DFT results

Q: What does PBE+D3(BJ) give for Cl substituting for C (next to 2 B and 1 C) in LiB3C3 in Amm2 (1 in 12)?
A: The density of states within about 0.4 eV of the Fermi level is 0.248 states/eV per atom.

Q: What does WC give for MoSiC₂ in P4̄m2, tetragonal?
A: The density of states within about 0.4 eV of the Fermi level is 0.652 states/eV per atom.

Q: What does GGA-PBE give for the (001) face of CdSb₄ in P2₁/c, monoclinic (13.6 Å film)?
A: The electron affinity is 4.6 eV.

Q: What does GGA-PBEsol give for TaGeSi in Cm?
A: The formation energy is -0.4 eV/atom.

Task: estimate the GGA-PBEsol result for Ga substituting for Zn in wurtzite ZnTe in P63mc (1 in 18).
Answer: lattice constant a 4.308 Å, lattice constant c 7.050 Å, mean distance from the doped site to its 4 nearest neighbours 2.721 Å and change in volume per atom 1.250 %

Q: What does HSE06@PBE give for Ga2TeSe in P63mc?
A: The computed band gap is 0.9 eV.
In the lab, GaTe0.5Se0.5 (alloy, monoclinic, C2/m) shows a band gap of 1.8 eV (nanostructure, photoluminescence).

Task: estimate the optB88-vdW result for ordered Hf₀.₂₅Zr₀.₅Ti₀.₂₅Te₂ in P2/m, monoclinic.
Answer: energy of mixing from Hf3TiTe8 and Zr3TiTe8 in the P2/m structure 0.777 meV/atom

Q: What does optB88-vdW give for ordered Ga₀.₅Al₀.₅Bi in P3m1, trigonal?
A: The volume is 34 Å³/atom.

Q: What does HSE06@PBE give for the (110) face of CsCl-type cesium auride in Pm3̄m, cubic (9.3 Å film)?
A: The computed band gap is 1.7 eV.
As measured, bulk CsAu (Pm-3m) has an optical gap of 2.6 eV (optical absorption).

Task: estimate the HSE06@PBE result for the (001) surface of HfOS in P213 (11.3 Å film).
Answer: ionization potential 5.7 eV

Q: What does LDA give for ordered Ga₀.₂₅Al₀.₇₅P₀.₇₅As₀.₂₅ in R3m, rhombohedral?
A: The volume is 21 Å³/atom.

Task: estimate the GGA-PBEsol result for InAlSO2 in P1.
Answer: mean distance from S to its 2 nearest neighbours 2.403 Å